Calculated properties

Q: What does RPBE give for cubic AgCo2Sn (space group F-43m)?
A: The theoretical VBM–CBM gap is 0.00 eV.

Q: What does GGA-PBEsol give for monoclinic LiSbS2 (space group C2/c) (-1% biaxial strain in the (100) plane)?
A: The theoretical VBM–CBM gap is 0.00 eV.

Q: What does GW (G₀W₀@PBE) give for trigonal Ga4TeSeS2 (space group P3m1)?
A: The theoretical VBM–CBM gap is 1.26 eV.

Q: What does SCAN give for orthorhombic KAsO2 (space group Pbcm) (+2% biaxial strain in the (100) plane, other dimensions held)?
A: The theoretical VBM–CBM gap is 4.11 eV.

Q: What does GW (G₀W₀@PBE) give for wurtzite AlN (space group P63mc)?
A: The theoretical VBM–CBM gap is 5.65 eV.
Experimentally, it has a band gap of 6.2 eV (wurtzite, 300 K, direct).

Q: What does MS2 give for cubic Ni2AgSn (space group Fm-3m)?
A: The theoretical VBM–CBM gap is 0.00 eV.

Task: estimate the GGA-PBE result for tetragonal TiNbRu2 (space group P4/mmm) (+1% biaxial strain in the (001) plane).
Answer: theoretical VBM–CBM gap 0.00 eV

Task: estimate the HSE06@PBE result for ferroelectric NaNO2 (+1% uniaxial strain along [010]).
Answer: theoretical VBM–CBM gap 4.42 eV
Experimentally, unstrained NaNO2 (Imm2) has an optical gap of 3.14 eV (293.15 K, optical absorption edge).

Task: estimate the GGA-PBEsol result for monoclinic Ge2SeTe (space group Cm) (+0.75% uniaxial strain along [010]).
Answer: theoretical VBM–CBM gap 0.17 eV

Q: What does GGA-PBE give for orthorhombic ZnGeN2 (+1% biaxial strain in the (001) plane, other dimensions held)?
A: The theoretical VBM–CBM gap is 1.56 eV.
As measured, unstrained ZnGeN2 (orthorhombic, Pna21) has a band gap of 3.3 eV (direct).

Task: estimate the HSE result for a sheet of MoS2.
Answer: theoretical VBM–CBM gap 2.20 eV

Q: What does GGA-PBE give for monoclinic InGaN2 (space group Cm)?
A: The theoretical VBM–CBM gap is 0.54 eV.
As measured, In0.5Ga0.5N (alloy, wurtzite, P63mc) has a band gap of 1.75 eV (film, 295 K, optical absorption).

Q: What does TPSS give for cubic TlI?
A: The theoretical VBM–CBM gap is 1.75 eV.
In experiments on TlI (Cmcm), the band gap is 2.79 eV.

Task: estimate the GGA-PBEsol result for rhombohedral Pt4Pb7Sb (space group R3).
Answer: theoretical VBM–CBM gap 0.00 eV

Task: estimate the GGA-PBEsol result for rhombohedral HfTi4C2N3 (space group R3m) (-0.5% biaxial strain in the (0001) plane).
Answer: theoretical VBM–CBM gap 0.00 eV

Q: What does HSE06@PBE give for SnGeO4 (space group P2/c)?
A: The theoretical VBM–CBM gap is 2.87 eV.

Task: estimate the GGA-PBE result for Mo3Al5 (space group Pmmm) (on the lattice of Ti3Al5).
Answer: theoretical VBM–CBM gap 0.00 eV

Task: estimate the HSEsol result for trigonal Hg2ZnSTe2 (space group P3m1) (on the lattice of Cd2ZnSTe2).
Answer: theoretical VBM–CBM gap 0.00 eV

Q: What does RPBE give for orthorhombic Mg10AlAs (space group Amm2) (+1.2% uniaxial strain along [010])?
A: The theoretical VBM–CBM gap is 0.00 eV.

Q: What does GW (G₀W₀@PBE) give for monoclinic As2Sb2SeTe5 (space group Pm) (-0.5% biaxial strain in the (001) plane) (remark: doubtful: the k-points may have missed a band edge, or a crossing of bands)?
A: The theoretical VBM–CBM gap is 0.29 eV.

Task: estimate the GGA-PBEsol result for trigonal SnSi3 (space group P-3m1).
Answer: theoretical VBM–CBM gap 0.00 eV

Q: What does r²SCAN+rVV10 give for trigonal Hf2ZrSe3Te3 (space group P3m1) (+1% biaxial strain in the (0001) plane, other dimensions held)?
A: The theoretical VBM–CBM gap is 0.00 eV.

Q: What does HSE06@PBE give for rock-salt CsF?
A: The theoretical VBM–CBM gap is 7.39 eV.
Measurements on it find a band gap of 9.8 eV (NaCl structure).

Q: What does GGA-PBE give for monoclinic BaSrTi2O6 (space group Pm) (+2.4% biaxial strain in the (100) plane, other dimensions held)?
A: The theoretical VBM–CBM gap is 1.93 eV.
Experimentally, Ba0.5Sr0.5TiO3 (alloy, Pm-3m) has an optical gap of 3.2 eV (film, spin-coated at 8000 rpm on Si(100), annealed 850 C, reflectance Tauc plot).